Simulation summary

Within PW91, a 2D form of Ca2ClFeO3 (in-plane ε_xx = ε_yy = +1%) is found to have a magnetic moment per atom of 0.62 μB per atom.

FOTi (R-3m) ((0001) in-plane biaxial strain of +0.5%) was studied in AM05, where its magnetic moment per atom equals 0.33 μB per atom.

AlCo (Pm-3m) (in the TiCo lattice) was studied in DFT (r2SCAN), where its magnetic moment per atom equals 0.21 μB per atom.

Within DFT (r2SCAN), CoPd (R-3m) is found to have a magnetic moment per atom of 1.14 μB per atom. In the lab, CoPd (alloy, Fm-3m) shows a saturation moment per atom of 1.165 μB (magnetic induction).

AlCoGaPd (P4mm) (under 8 GPa pressure) was studied in DFT-PBE, where its magnetic moment per atom equals 0.11 μB per atom.

Within DFT-PBE, FeNbO6Sn2 (P4/mmm) is found to have a magnetic moment per atom of 0.31 μB per atom.

Within PBE+U, Ba2CaNi3O6 (Fmmm) is found to have a magnetic moment per atom of 0.33 μB per atom.

EuHfKO6W (F-43m) (under 4.5 GPa pressure) was studied in DFT-PBEsol, where its magnetic moment per atom equals 0.69 μB per atom.

CoFe2MnNi2 (P2/m) was studied in DFT-PBEsol, where its magnetic moment per atom equals 1.97 μB per atom.

NbO4V (Imm2) was studied in DFT-PBE, where its magnetic moment per atom equals 0.33 μB per atom.

Within PBE+U, Eu3GeSi (Cmmm) is found to have a magnetic moment per atom of 4.45 μB per atom.

tetragonal CaMnO3 was studied in DFT-PBE, where its magnetic moment per atom equals 0.00 μB per atom.

NiCu (P-6m2) was studied in DFT-PBE (remark: doubtful), where its magnetic moment per atom equals 0.09 μB per atom.

AuMn4Zn3 (P4/mmm) was studied in DFT-PBEsol, where its magnetic moment per atom equals 1.73 μB per atom.

Within HSEsol, O3V2 (Ia-3) is found to have a magnetic moment per atom of 0.80 μB per atom.

CrCuN2Rb (P-4m2) was studied in DFT-PBEsol, where its magnetic moment per atom equals 0.39 μB per atom.

Within PBE+U, Eu3O14SrTa4 (Immm) is found to have a magnetic moment per atom of 0.95 μB per atom.

Mn4NiZn5 (Cmmm) was studied in DFT-PBEsol, where its magnetic moment per atom equals 1.08 μB per atom.

FePd (R-3m) ((0001) in-plane biaxial strain of -2%) was studied in DFT-PBEsol, where its magnetic moment per atom equals 1.57 μB per atom. Experiment gives unstrained FePd (alloy, Fm-3m) a saturation moment per atom of 1.685 μB (magnetic induction).

O6Pb2RuSn (I4/m) was studied in SCAN, where its magnetic moment per atom equals 0.00 μB per atom.

Within rSCAN, Co3Mo (Pm-3m) is found to have a magnetic moment per atom of 0.29 μB per atom.

CoMnPr (Ima2) ((001) in-plane biaxial strain of -2.4%) was studied in DFT-PBE (remark: doubtful), where its magnetic moment per atom equals 0.00 μB per atom.

Mn2PdSSe2 (P3m1) was studied in DFT-PBE, where its magnetic moment per atom equals 1.33 μB per atom.

Within LAK, K3MoF6 (Fm-3m) is found to have a magnetic moment per atom of 0.30 μB per atom.

Within DFT-PBEsol, NbO8Ti2V (Cmm2) (under 12 GPa pressure) is found to have a magnetic moment per atom of 0.16 μB per atom.

Within DFT-PBEsol, MnTe (Cmcm) (-3% uniaxial strain along [010]) is found to have a magnetic moment per atom of 0.00 μB per atom.

Within DFT-PBE, Cr3Li2O8Te (R-3m) is found to have a magnetic moment per atom of 0.57 μB per atom.

Within DFT-PBE, L12 FeNi3 is found to have a magnetic moment per atom of 1.18 μB per atom. In the lab, it shows a saturation moment per atom of 1.2 μB (Cu3Au type, 0 K, ordered state).

ordered Hf0.5Ti0.5VO4 (Cmm2) (uniaxial strain ε = -1.2% along [100]) was studied in DFT-PBE, where its magnetic moment per atom equals 0.17 μB per atom.

HfNiSi2 (P4/mmm) (in the TiNiSi2 lattice) was studied in DFT-PBEsol, where its magnetic moment per atom equals 0.00 μB per atom.

A 2D form of C2CoN2S2 was studied in DFT (LDA), where its magnetic moment per atom equals 0.14 μB per atom.

FeMnPt6 (P4/mmm) ((100) in-plane biaxial strain of -0.8%) was studied in SCAN, where its magnetic moment per atom equals 1.15 μB per atom.